Computed values

Calculations on orthorhombic indigane [Immm] with optB88-vdW yield a calculated band gap of 0.00 eV. Calculations on orthorhombic ordered AlAs$_{0.2}$Sb$_{0.8}$ [Imm2] (at the lattice parameters of Ga$_{5}$AsSb$_{4}$) with HSEsol yield a calculated band gap of 1.49 eV. With hybrid DFT (HSE06), we obtain for orthorhombic AlAuOSe [Cmme] a calculated band gap of 0.00 eV. With TASK, we obtain for rhombohedral Sc$_{3}$Ga$_{2}$Al$_{2}$N$_{7}$ [R-3m] (at the lattice parameters of Sc$_{3}$In$_{2}$Al$_{2}$N$_{7}$) a calculated band gap of 1.38 eV. With AM05, we obtain for rhombohedral germanium monotelluride (sheared by +5.4% between the [11-20] and [1-100] axes) a calculated band gap of 0.00 eV. As measured, unstrained GeTe (distorted rock salt, R3m) has a band gap of 0.6 eV. Calculations on tetragonal WRuAl$_{2}$ [I4/mmm] (at the lattice parameters of WRuNi$_{2}$) with DFT (LDA) yield a calculated band gap of 0.00 eV. Calculations on tetragonal CdZn$_{2}$STe$_{2}$ [I-4m2] (ε_[001] = -1.5%, uniaxial) with DD-PBE0 yield a calculated band gap of 1.70 eV. With DFT-PBEsol, we obtain for tetragonal Ti$_{3}$Ir$_{2}$Pt [P4/mmm] ((001)-plane biaxial strain: -1.2%) a calculated band gap of 0.00 eV. Calculations on CaBiO3 [R3] (at 5 GPa) with HISS yield a calculated band gap of 3.76 eV. Calculations on hexagonal Ru$_{7}$Ir [P-6m2] with hybrid DFT (HSE06) yield a calculated band gap of 0.00 eV. Calculations on monoclinic Mg$_{2}$Nb$_{2}$Se$_{7}$ [C2/m] with hybrid DFT (HSE06) yield a calculated band gap of 0.72 eV. With AM05, we obtain for monoclinic Ba$_{2}$AgAuO$_{4}$ [C2/m] a calculated band gap of 1.03 eV.